DFT results

Crystal & Symmetry & Case & Method & Result & measured \\
\hline
Hg3Te2S & P3m1, trigonal & - & r²SCAN+rVV10 & net moment 0.00 μB per atom & - \\
Gd2CuO4 & I4/mmm & - & r²SCAN & net moment 0.00 μB per atom & - \\
TlSbTe2 & R-3m, rhombohedral & - & r²SCAN & volume 34.2 Å³ per atom & volume = 32.93 Å³/atom (diffraction) \\
ThCN & C2/m & - & r²SCAN & volume 17.0 Å³ per atom & - \\
clinopyroxene MgGeO3 & C2/c, monoclinic & - & AFQMC on the volume (with the RPA's size correction) & bulk modulus by AFQMC 118.4 GPa; volume by AFQMC 10.89 Å³ per atom; correction by AFQMC to the volume 0.2 % & bulk modulus = 127 GPa (high-clinoenstatite, powder, 298 K, Birch-Murnaghan fit with K' fixed at 4, high-pressure XRD), volume = 10.88 Å³/atom (293 K, diffraction) \\
Ag2MnSiSe4 & Pc & - & HSE06 & calculated least direct gap 2.32 eV; calculated band gap with spin-orbit coupling 2.23 eV & - \\
CrB-type ScSi & Cmcm & - & HSE06 & bulk modulus in HSE06 110 GPa; shear modulus in HSE06 79 GPa; Young's modulus in HSE06 191 GPa & - \\
CdPo & F-43m, cubic & - & r²SCAN+rVV10 & net moment 0.00 μB per atom & - \\
Ta5N6 & P63/mcm, hexagonal & - & r²SCAN & bulk modulus 309 GPa & bulk modulus = 287 GPa (powder, synchrotron XRD in a diamond anvil cell to 41 GPa) \\
β-Li2TiO3 & C2/c, monoclinic & - & r²SCAN & volume 8.8 Å³ per atom & volume = 8.86 Å³/atom (diffraction) \\
MgBeSi2P4 & I-4, tetragonal & - & diffusion Monte Carlo on cohesion (with LDA's fixed nodes) & cohesive energy by diffusion Monte Carlo 3.93 eV per atom & - \\
BaNi2Zn9(101) surface & I41/amd, tetragonal & non-spin-polarized & r²SCAN & work function 3.24 eV & - \\